orthorhombic TlCuZrSe3 [Cmcm], temperature: 300 by HSE06 -> lattice thermal conductivity (LTC) along the highest-LTC direction, HSE06-BTE, 300 K 1.33 W/(m K), average isotopically pure lattice thermal conductivity at room temperature (BTE, HSE06) 0.92 W/(m K), fractional four-phonon scattering rate Γ4/Γ_tot of heat-carrying phonons at room temperature from the HSE06 Boltzmann transport equation (BTE) 19.4 %, phonon mean free path at 50% cumulative lattice thermal conductivity at room temperature (BTE, HSE06) 2.6 nm, κL along a at room temperature (HSE06, BTE) 1.33 W/(m K), lattice thermal conductivity along the b axis at room temperature from the Boltzmann transport equation with HSE06 0.29 W/(m K); vs experiment: thermal conductivity 0.88 W/(m K) (295 K)